Crystal; Space group; Theory; Remark; Average volume per atom [Å^3/atom]; experiment
TaMo7; No. 229; r2SCAN-L; -; 16.1; -
Fe5Ni; P4/mmm; PBEsol; not the ground state; 11.0; -
InNbO4 (indium niobate); No. 216; MACE-MPA-0 (machine-learned potential); -; 30.6; InNbO4 (P2/c): volume = 11.96 Å³/atom (diffraction)
Nb2Al; No. 139; HSE06; -; 17.3; -
MoPt3; I4/mmm; r²SCAN; -; 15.2; -
ScZr2MgN; No. 123; r2SCAN+D3(BJ)+SOC; -; 18.1; -
RaS (radium sulfide); No. 194; r2SCAN+D4; -; 35.2; -
Li2AuGa; No. 216; BEEF-vdW; -; 15.5; volume = 14.81 Å³/atom (diffraction)